First-principles data

In2Al2As3P (space group Fmm2, No. 42), Hg_In defect, 10% Hg by DFT-r2SCAN => lattice constant a 8.188 Å, lattice constant b 8.250 Å, lattice constant c 11.74 Å, mean distance from the doped site to its 4 nearest neighbours 2.609 Å, change in volume per atom -0.138 %
iron, (111) thin film, about 7 Å thick by DFT-PBEsol => work function 4.13 eV
aluminum nitride by PET-OMAD-S (machine-learned potential) => volume 10.5 Å³/atom; vs experimental value: volume = 10.43 Å³/atom (diffraction)
beta-Y2Si2O7 (space group C2/m), (110) surface, 5.4 Å film by DFT (LDA) => ionization energy 6.27 eV
SnC2Si2 (space group Cm, No. 8) by DFT-PBEsol => density of states within about 0.4 eV of the Fermi level 0.221 states/eV per atom
InS, sheet by PBE+D3(BJ) => ionization energy 5.72 eV
ordered Ga0.25Al0.75As (space group R3m, No. 160), Pb_Al defect (site 3 of 3), 1 in 12 by DFT (LDA) => lattice constant a 4.019 Å, lattice constant c 39.24 Å, mean distance from the doped site to its 4 nearest neighbours 2.691 Å, change in volume per atom 2.527 %
orthorhombic ZnGeN2 (space group Pna21), (100) surface, 8.3 Å film by DFT-PBE => calculated band gap 1.04 eV; vs experimental value: bulk ZnGeN2 (beta-NaFeO2-type orthorhombic, Pna21): band gap = 3.4 eV (powder, UV-vis diffuse reflectance)
ordered GeS0.5Se0.5 (space group Pmn21, No. 31), N_S defect, 1 in 8 by DFT (LDA) (remark: doubtful: it relaxed to a cell whose proportions differ from the given one's by over 8%) => substitution energy 1.73 eV
magnesium chromite (space group I41/amd, No. 141), F_O defect, 1 in 16 by DFT-r2SCAN => lattice constant a 5.957 Å, lattice constant c 8.287 Å, mean distance from the doped site to its 4 nearest neighbours 2.151 Å, change in volume per atom 1.670 %
scheelite-type zirconium orthosilicate, (001) facet, 10.6 Å film by DFT-PBE => mean distance to the nearest neighbour 1.742 Å, distance between the film's outermost nuclei 9.682 Å, shortest distance between two atoms 1.665 Å
CoNiGeSi (space group P21, No. 4), (100) facet, 4.6 Å film by DFT-PBE => density of states within about 0.2 eV of the Fermi level 0.637 states/eV per atom
manganese phosphide (space group Pnma, No. 62), (001) facet, 5.8 Å film by DFT-PBEsol => mean distance to the nearest neighbour 2.260 Å, distance between the film's outermost nuclei 5.106 Å, shortest distance between two atoms 2.234 Å
ordered CoAs0.5Sb0.5 (space group Cm, No. 8), (010) facet, 16.4 Å film by DFT-PBEsol => density of states within about 0.2 eV of the Fermi level 0.733 states/eV per atom
AlBP2 (space group Cm, No. 8), (010) facet, 8.3 Å film by DFT-PBE (remark: doubtful: it includes the strain energy of another functional's geometry) => surface energy 0.72 J/m2
ordered InP0.5Sb0.5 (space group Pmn21, No. 31) by DFT-PBE => energy of formation -0.14 eV/atom
AuSbV2O7 (space group C2, No. 5), Ti_V defect, 16.7% Ti by DFT-PBE => net spin moment of the cell 0.996 μB, largest spin moment on one atom 0.392 μB
ordered Ge0.25Si0.75O2 (space group Cmmm, No. 65), neutral v_O defect (site 1 of 3), 24-atom cell, from the pure elements by DFT (LDA) (remark: doubtful: it includes the strain energy of another functional's geometry) => defect formation energy 7.04 eV
cubic diamond (carbon), (110) facet, 3.8 Å film, hydrogen-capped by DFT-PBEsol => calculated smallest direct gap 2.766 eV; vs experimental value: bulk C (diamond, Fd-3m): smallest direct gap = 7.3 eV (298 K)
W2Mo2S7Se (space group Pm, No. 6) by optB88-vdW (remark: doubtful: it includes the strain energy of another functional's geometry) => energy of formation -0.99 eV/atom
Tl4Br3Cl (space group Pm-3m) by DFT-PBEsol => calculated band gap 1.66 eV
SnSi3 (space group R3m), (11-20) surface, 4.0 Å film, hydrogen-capped by HSE06@PBE => electron affinity 2.71 eV
rammelsbergite (NiAs2) (space group Pnnm), (100) surface, 7.0 Å film by DFT-PBEsol => mean distance to the nearest neighbour 2.276 Å, distance between the film's outermost nuclei 6.605 Å, shortest distance between two atoms 2.247 Å
ordered Ga0.8Al0.2As (space group Imm2, No. 44) by MACE-MPA-0 (machine-learned potential) => shear modulus (Hill average) 33.74 GPa, Young's modulus (Hill average) 86.92 GPa, highest zone-centre vibration of the computed cell 332.2 cm⁻¹, Poisson's ratio (Hill average) 0.288, Vickers hardness (empirical estimate) 5.095 GPa, longitudinal speed of sound in a polycrystal 4.864 km/s